Computed values

As$_2$In$_6$P$_3$Sb in P3m1 by GFN1-xTB (tight binding) => volume 28.2 Å^3/atom
In2Ga2AlAs5 in Imm2 by PET-OMAD-S (machine-learned potential) => volume 24.8 Å^3/atom
MnRh$_2$Sn in I4/mmm by MS0 => volume 15.0 Å^3/atom; vs experiment: MnRh2Sn (Fm-3m): volume 15.27 Å³/atom (diffraction)
CdF$_6$Tl$_2$Zn in P4/mmm, at p = 8 GPa by PBEsol+U => volume 14.1 Å^3/atom
Al$_4$NiSi in P4/mmm by PET-OMat-S (machine-learned potential) => volume 16.5 Å^3/atom
Li2NiO2 in P-3m1 by PBE0-1/3 => volume 8.2 Å^3/atom; vs experiment: Li2NiO2 (Immm): volume 9.39 Å³/atom (diffraction)
CsI$_6$Pb$_2$Rb in Pmn2$_1$ by DFT (r2SCAN) => volume 45.4 Å^3/atom
hexagonal WC in P-6m2 by OFR2 => volume 10.4 Å^3/atom; vs experiment: volume 10.32 Å³/atom (diffraction)
Sn2OFBr in Cmme by DFT (LDA) => volume 19.2 Å^3/atom
Pt5S3Se5Te2 in P3m1, at 8 GPa by optB88-vdW => volume 19.4 Å^3/atom
LaTaO4 in I41/a by hybrid DFT (HSE06) => volume 14.1 Å^3/atom; vs experiment: LaTaO4 (Cmc21): volume 13.63 Å³/atom (diffraction)
O$_6$PbRuTe in P312, at p = 10 GPa by hybrid DFT (HSE06) => volume 13.1 Å^3/atom
Co$_2$In$_2$Sr in I4/mmm by DFT (LDA) => volume 19.1 Å^3/atom
K$_2$O$_3$Pd in C2/m by DFT (PBEsol) => volume 13.8 Å^3/atom
cubic caesium cadmium chloride in Pm-3m by DFT (r2SCAN) => volume 29.1 Å^3/atom; vs experiment: volume 28.12 Å³/atom (diffraction)
ScSiY in P4/nmm by DFT (LDA) => volume 21.4 Å^3/atom
RhPt5 in P4/mmm by DFT (PBEsol) => volume 14.8 Å^3/atom
Sc$_3$Zr in Cmmm by PET-OMat-S (machine-learned potential) => volume 24.0 Å^3/atom
AsP$_2$SeY$_4$ in P2/m by BEEF-vdW => volume 23.6 Å^3/atom
CSi$_3$ in Imm2, -4.5% biaxial strain parallel to (001) by vdW-DF3-opt2 => volume 14.1 Å^3/atom
Nb2Ru2CN in Imm2 by DFT (PBEsol) => volume 12.3 Å^3/atom
Ge$_{11}$Sn$_5$ in P3m1 by DFT (r2SCAN) => volume 26.6 Å^3/atom
GeSiO3 in R-3 by DFT (PBEsol) => volume 12.3 Å^3/atom
MnAu4 in C2/m by HSEsol (remark: not the ground state) => volume 16.7 Å^3/atom
Cd2HgZn2Se5 in R3m by GAM => volume 29.1 Å^3/atom
YLu5WO12 in P1 by PET-OMAD-S (machine-learned potential) => volume 13.0 Å^3/atom
AlBaSrZn in R3m by DFT (r2SCAN) => volume 38.5 Å^3/atom
Co$_3$Ni in Pm-3m by PET-OMat-S (machine-learned potential) => volume 10.8 Å^3/atom
AlCuIrPt in F-43m by DFT (r2SCAN) => volume 13.4 Å^3/atom
V4Rh in I4/m by SevenNet-l3i5 (machine-learned potential) => volume 13.6 Å^3/atom
Ge$_2$SiSn in P3m1, uniaxial [1-100] strain of +4.5% by GFN1-xTB (tight binding) => volume 26.0 Å^3/atom
MoNNb in P4/nmm, -2% biaxial strain parallel to (001) by r²SCAN+rVV10 => volume 12.0 Å^3/atom